Computed values

According to r²SCAN, B<sub>4</sub>Ir<sub>5</sub>Y<sub>2</sub> in Fmmm has a cell volume per atom of 13.8 Å³ per atom.
At the r²SCAN level, AgCuZn in Imm2 shows a cell volume per atom of 14.1 Å³ per atom.
At the r2SCAN+U level, AgNiIrF6 in P-31c shows a cell volume per atom of 14.2 Å³ per atom.
According to r2SCAN+rVV10, Cs2NaLiSe2 in Ibam has a cell volume per atom of 30.6 Å³ per atom.
According to r²SCAN, Ba5Au6 in Cmmm has a cell volume per atom of 32.5 Å³ per atom.
At the r²SCAN level, Ag5ZnGa6 in C2/m shows a cell volume per atom of 16.9 Å³ per atom.
According to r²SCAN, Ca<sub>2</sub>P<sub>3</sub>Pd<sub>2</sub>Pt<sub>2</sub> in I-4m2 has a cell volume per atom of 17.9 Å³ per atom.
According to r²SCAN, AlBaCaMg in F-43m has a cell volume per atom of 33.0 Å³ per atom.
According to r²SCAN, silver bismuth sulfide in C2/c has a cell volume per atom of 23.6 Å³ per atom. In the lab, AgBiS2 (P-3m1) shows a volume of 22.79 Å³/atom (diffraction).
According to r²SCAN, Mg<sub>2</sub>NiP<sub>2</sub>Rh in Ibam has a cell volume per atom of 14.8 Å³ per atom.
According to r2SCAN+rVV10, C<sub>21</sub>H<sub>17</sub>NO in Pc has a cell volume per atom of 9.3 Å³ per atom.
According to r²SCAN, Ca<sub>2</sub>Ir<sub>3</sub>Sn in R-3m has a cell volume per atom of 19.1 Å³ per atom.
According to r²SCAN, CsCm<sub>2</sub>Ti<sub>2</sub>NbO<sub>10</sub> in Cm has a cell volume per atom of 14.3 Å³ per atom.
At the r²SCAN level, CaPt<sub>5</sub>Si<sub>3</sub> in Cmcm shows a cell volume per atom of 17.1 Å³ per atom.
At the r²SCAN level, AgZn(SeO4)2 in C2/m shows a cell volume per atom of 13.3 Å³ per atom.
At the r²SCAN level, NdO<sub>6</sub>PtRa<sub>2</sub> in Fm-3m shows a cell volume per atom of 15.9 Å³ per atom.
At the r²SCAN level, CaGa<sub>2</sub>Ir<sub>2</sub> in I4/mmm shows a cell volume per atom of 18.1 Å³ per atom.
At the r²SCAN level, B<sub>2</sub>LaO<sub>6</sub>Rh in R-3 shows a cell volume per atom of 11.3 Å³ per atom.
According to r2SCAN+rVV10, Cl<sub>5</sub>InSrTl<sub>2</sub> in Cmc2<sub>1</sub> has a cell volume per atom of 34.3 Å³ per atom.
At the r2SCAN+rVV10 level, CaZnSb2 in I4/mmm shows a cell volume per atom of 25.3 Å³ per atom.
At the r²SCAN level, INiO<sub>6</sub>Tl in P312 shows a cell volume per atom of 12.1 Å³ per atom.
According to r2SCAN+rVV10, cubic potassium hexachlorostannate in Fm-3m has a cell volume per atom of 26.8 Å³ per atom. In the lab, it shows a volume of 27.64 Å³/atom (diffraction).
At the r2SCAN+U level, Li<sub>3</sub>NiO<sub>6</sub>Tl<sub>2</sub> in C2/m shows a cell volume per atom of 10.8 Å³ per atom.
At the r2SCAN+rVV10 level, Cl<sub>6</sub>CsCu in P-1 shows a cell volume per atom of 28.6 Å³ per atom.